Simulation summary

Calculations on the (110) face of tetragonal GeO2 (9.4 Å film) with r²SCAN yield an electron affinity of 5.94 eV.
Calculations on the (010) surface of Cd5SeTe4 (R3m) (4.5 Å film) with LDA yield an electron affinity of 3.75 eV.
Calculations on a two-dimensional structure of SbVC2 (R3m) (1 layer) with HSE06 (remark: doubtful: the step to a band edge, which was taken from another method's bands, may not hold here) yield an electron affinity of 5.25 eV.
With PBE, we obtain for the (010) surface of CdHgZnTe3 (Imm2) (4.5 Å film) an electron affinity of 3.54 eV.
Calculations on the (11-20) surface of InGa2SbAs2 (P3m1) (6.4 Å film) with PBE yield an electron affinity of 4.49 eV.
With PBEsol, we obtain for the (100) surface of In2GaAs3 (Imm2) (8.4 Å film) an electron affinity of 3.99 eV.
Calculations on the (100) surface of ZrTiO4 (C2/m) (18.2 Å film) with LDA yield an electron affinity of 4.20 eV.
Calculations on the (100) face of Li2LuCl5 (I4/m) (4.0 Å film) with PBE yield an electron affinity of 4.69 eV.
Calculations on the (110) face of zinc-blende ZnS (F-43m) (9.5 Å film) with PBE+D3(BJ) yield an electron affinity of 3.54 eV. Measurements on it find an electron affinity of 3.8 eV ((110) face, photoemission ionisation energy minus band gap).
Calculations on a two-dimensional structure of Si2Ge2H (with F for the outermost H) with PBE yield an electron affinity of 6.63 eV.
With PBEsol, we obtain for the (11-20) surface of ZnGeN2 (R3m) (6.4 Å film) an electron affinity of 4.87 eV.
With HSE06@PBE, we obtain for the (100) surface of In2AlP2Sb (Imm2) (8.4 Å film) an electron affinity of 3.70 eV.
Calculations on the (11-20) surface of CdZn4Te5 (R3m) (8.7 Å film) with PBEsol yield an electron affinity of 3.50 eV.
With revTPSS, we obtain for the (11-20) face of In2Ga2AlSb5 (R3m) (4.5 Å film) an electron affinity of 3.73 eV.
With PBE, we obtain for the (10-10) surface of wurtzite GaN (P63mc) (11.0 Å film) an electron affinity of 4.46 eV. As measured, it has an electron affinity of 4.06 eV ((10-10) face, scanning tunnelling spectroscopy in vacuum).
Calculations on the (10-10) face of cinnabar-type CdTe (17.0 Å film) with PBE+D3 yield an electron affinity of 3.86 eV. As measured, CdTe (F-43m) has an electron affinity of 4.28 eV.
With HSE06@PBE, we obtain for the (010) face of In2GaP2As (Imm2) (6.1 Å film) an electron affinity of 4.19 eV.
With TPSS, we obtain for the (11-20) surface of InGaSb2 (P3m1) (9.1 Å film) an electron affinity of 3.79 eV.
With PBE0@PBE, we obtain for the (010) surface of Li5AlO4 (Pmmn) (6.4 Å film) an electron affinity of 1.19 eV.
With HSEsol, we obtain for the (11-20) face of LuCuNI (P3m1) (5.6 Å film) an electron affinity of 2.51 eV.
Calculations on the (11-20) face of HfTa2O6 (P-3m1) (7.2 Å film) with PBEsol yield an electron affinity of 3.98 eV.
With PBEsol, we obtain for a slab cut parallel to the (001) plane of MgS (about 10 Å thick) an electron affinity of 2.70 eV.
Calculations on the (010) face of SiSn (Imm2) (8.4 Å film, hydrogen-capped) with PBE+D3 yield an electron affinity of 3.74 eV.
With PBE+D3, we obtain for a slab cut parallel to the (001) plane of SiO2 (about 9 Å thick, with Se for the outermost O) an electron affinity of 4.06 eV.